Formula & Space group & Case & Functional & Remark & Result & measured \\
\hline
Ru6CoAg & P4/mmm & neutral Ag-on-Co antisite, 32-atom cell, from the pure elements & HSE & doubtful: it includes the strain energy of another functional's geometry & formation energy 1.45 eV & - \\
tetragonal MnNi$_{3}$ & I4/mmm, No. 139 & (100)-oriented surface, 7.0 Å thin film & BEEF-vdW & not the ground state; doubtful: it includes the strain energy of another functional's geometry & γ$_{surf}$ 2.00 J/m² & - \\
orthorhombic LaCo$_{2}$Pt$_{2}$Si & Cmmm, No. 65 & - & MACE-MPA-0 (machine-learned potential) & - & mixing energy relative to LaPt$_{4}$Si and LaCo$_{4}$Si in the Cmmm structure -80.89 meV per atom & - \\
tetragonal WPd$_{5}$Cu$_{4}$ & P4/mmm, No. 123 & (110)-oriented surface, 3.9 Å thin film & HISS & - & workfunction 4.72 eV & - \\
rhombohedral YNi$_{2}$Cu & R-3m, No. 166 & - & PET-OMat-S (machine-learned potential) & without LO-TO splitting & highest-frequency Γ mode without LO–TO splitting 270 cm⁻¹ & - \\
tetragonal CdZn$_{2}$SeTe$_{2}$ & I-4m2, No. 119 & (100)-oriented surface, 8.6 Å thin film & HSE & - & computed smallest direct gap 2.169 eV & - \\
trigonal Mg$_{2}$CdHgTe$_{4}$ & P3m1, No. 156 & (11-20)-oriented surface, 11.4 Å thin film & HISS & - & computed band-gap energy 2.41 eV & - \\
monoclinic Cd$_{3}$Zn$_{3}$S$_{4}$Se$_{2}$ & C2, No. 5 & (100)-oriented surface, 18.1 Å thin film & DFT-LDA & doubtful: it includes the strain energy of another functional's geometry & γ$_{surf}$ 0.49 J/m² & - \\
CoPd4Al5 & P4/mmm & (101) surface, 5.8 Å film & r²SCAN & - & net spin moment 0.06 μ_B/atom & - \\
triclinic TlSbSe$_{2}$ & P1, No. 1 & neutral antisite Sb on the Tl sublattice (site 1 of 2), 32-atom cell, μ$_{i}$ = μ$_{i}$(pure element) & rev-vdW-DF2 & doubtful: it includes the strain energy of another functional's geometry & formation energy 1.35 eV & - \\
PtNi2Si4 & R-3m & (11-20) surface, 5.5 Å film & HSE & - & workfunction 4.98 eV & - \\
hexagonal Ga$_{2}$TeSe & P6$_{3}$mc, No. 186 & two-dimensional crystal, 2 monolayers & r²SCAN & - & electron band mass 0.16 m_0 & - \\
Ba2FeWO6 & Fm-3m & - & GGA-PBEsol & - & D(E) averaged from about 0.4 eV below to about 0.4 eV above E$_{F}$ 0.257 states/eV per atom; DOS spin polarization near E$_{F}$ -99.67 %; maximum local spin moment 3.583 μB & Ba2FeWO6 (I4/m): ordered moment = 3.49 μB (for Fe, 10 K, neutron powder diffraction) \\
Y2Ni2Se & R-3m & - & GGA-PBEsol & - & formation energy per atom -0.99 eV atom⁻¹ & - \\
trigonal Bi$_{2}$Te & P-3m1, No. 164 & - & r2SCAN0 & - & computed E$_{gap}$ (HOMO-LUMO) 0.069 eV & - \\
monoclinic CaZnTeO$_{5}$ & C2/c, No. 15 & neutral antisite Zn on the Te sublattice, 32-atom cell, μ$_{i}$ = μ$_{i}$(pure element) & SevenNet-0 (machine-learned potential) & - & formation energy 5.73 eV & - \\
AgSrBaSbO6 & I-4 & - & DFT-LDA & - & formation energy per atom -2.11 eV atom⁻¹ & - \\
trigonal GaAl$_{5}$ & P-3m1, No. 164 & - & r²SCAN & - & a-axis length 2.844 angstrom; length of lattice vector c 13.75 angstrom & - \\
cubic TaNbWRu & F-43m, No. 216 & - & GGA-PBEsol & - & softest optical mode frequency at q = 0 (negative if unstable) 170.0 cm⁻¹ & - \\
face-centered cubic Zr & - & neutral monovacancy, 27-site supercell & HISS & - & D(E) averaged from about 0.4 eV below to about 0.4 eV above E$_{F}$ 1.077 states/eV per atom & - \\
orthorhombic Ru$_{2}$Ni & Cmcm, No. 63 & (001)-oriented surface, 6.3 Å thin film & HSE & - & D(E) averaged from about 0.2 eV below to about 0.2 eV above E$_{F}$ 0.794 states/eV per atom & - \\
Rh3Ni & Pmmm & (110) surface, 4.3 Å film & HSEsol & doubtful & net spin moment 1.28 μ_B/atom & - \\
tetragonal Zr$_{3}$Fe$_{2}$Rh & P4/mmm, No. 123 & - & r²SCAN & - & a-axis length 3.219 angstrom; length of lattice vector c 9.735 angstrom & - \\
trigonal YAlSi$_{2}$ & P-3m1, No. 164 & (10-11)-oriented surface, 16.9 Å thin film & HSE & - & computed band-gap energy 0.00 eV & - \\
hexagonal MoVS$_{2}$Se$_{2}$ & P-6m2, No. 187 & neutral antisite Se on the S sublattice, 24-site supercell & r2SCAN+rVV10 & - & max. displacement of host atoms 0.039 angstrom & - \\
trigonal Hf$_{2}$TaNb$_{3}$N$_{6}$ & P3m1, No. 156 & neutral Hf vacancy (site 1 of 2), 48-site supercell & r²SCAN & - & average nearest-neighbor outward relaxation at the defect site 0.058 angstrom; max. displacement of host atoms 0.069 angstrom & - \\
rhombohedral BeZn$_{4}$S$_{3}$Te$_{2}$ & R3m, No. 160 & - & r²SCAN & - & electron band mass 0.20 m_0 & - \\
Nb2Rh & I4/mcm & (101) surface, 10.0 Å film & GGA-PBEsol & - & γ$_{surf}$ 2.64 J/m² & - \\
monoclinic Y$_{2}$Rh$_{2}$Zn & C2/c, No. 15 & (010)-oriented surface, 8.0 Å thin film & MACE-MPA-0 (machine-learned potential) & - & γ$_{surf}$ 1.22 J/m² & - \\
tetragonal CaHf$_{3}$Pd$_{12}$ & P4/mmm, No. 123 & - & TASK & - & D(E) averaged from about 0.4 eV below to about 0.4 eV above E$_{F}$ 0.205 states/eV per atom & - \\
Ba4InO & I41/a & (001) surface, 4.5 Å film & SevenNet-0 (machine-learned potential) & - & γ$_{surf}$ 0.19 J/m² & - \\
orthorhombic Y$_{5}$Ru$_{2}$Au & Fmmm, No. 69 & neutral antisite Y on the Ru sublattice (site 2 of 2), 32-site supercell & r²SCAN & - & D(E) averaged from about 0.4 eV below to about 0.4 eV above E$_{F}$ 0.869 states/eV per atom & - \\